Computed values

rock-salt PbSe, +5.4% [001]/[110] shear strain by r2SCAN → E(ε) − E(0) 4.899 meV/atom, shear stress τ 0.986 GPa
RbBiSTe (R3m) by PBEsol → lowest optical phonon frequency at Γ (imaginary shown as negative) 54.61 cm-1, ε∞ (isotropic average) 9.841, directionally averaged long-wavelength refractive index 3.137
CsKP2O4 (C2) by r²SCAN+D3(BJ) → effective mass of electrons 1.12 m_0
YCu2GeAs (I4mm), using the YRu2GeAs cell parameters by HSE06 (remark: doubtful) → D(E) averaged from about 0.2 eV below to about 0.2 eV above EF 0.240 states/eV per atom
RuSn2 (I4/mcm) by r²SCAN+rVV10 → atomic volume 19 A^3/atom [expt.: volume 19.37 Å³/atom (diffraction)]
WTiMo2S8 (P-6m2) by r²SCAN+D3(BJ) → lowest optical phonon frequency at Γ (imaginary shown as negative) 20.41 cm-1
Sr2Lu2Cu2Se3S3 (Cm), uniaxially strained by +1.5% along [010] by PET-MAD-S 1.6 (machine-learned potential) → E(ε) − E(0) 1.776 meV/atom, σ_uniaxial (tensile > 0) 1.690 GPa
BaLa2SnO6 (R3) by r2SCAN → calculated electronic band gap 3.8 eV
Co2HfSi2 (I4/mmm), +2.4% [100]/[001] shear strain by HISS → D(E) averaged from about 0.2 eV below to about 0.2 eV above EF 0.258 states/eV per atom, E(ε) − E(0) 3.431 meV/atom, shear stress τ 3.586 GPa
HfMn2Pt9 (P-3m1) by PET-OMat-S (machine-learned potential) (remark: without LO-TO splitting) → highest-frequency Γ mode without LO–TO splitting 215 cm-1
Pb2SeTe (Pmm2), uniaxial ε_[010] = +2.4%, ε⊥ = 0 by PBEsol → E(ε) − E(0) 6.310 meV/atom, σ_uniaxial (tensile > 0) 2.566 GPa
Ba2Te2SeS (P1), -1.2% biaxial strain in the (001) plane by PBEsol → lowest optical phonon frequency at Γ (imaginary shown as negative) 30.46 cm-1
KAgF2 (R-3m) by r2SCAN → ε(0) 4
SrBi2O6 (P-31m), (10-10)-plane biaxial strain: +4.5% by HSE06 (remark: without LO-TO splitting) → highest-frequency Γ mode without LO–TO splitting 582 cm-1
Rb2Na2HfTe4 (C222), using the Cs2Na2HfTe4 cell parameters by HISS → calculated Eg (direct) 3.100 eV
ZnIr2S4 (Fd-3m) by PBEsol → bulk modulus B 120 GPa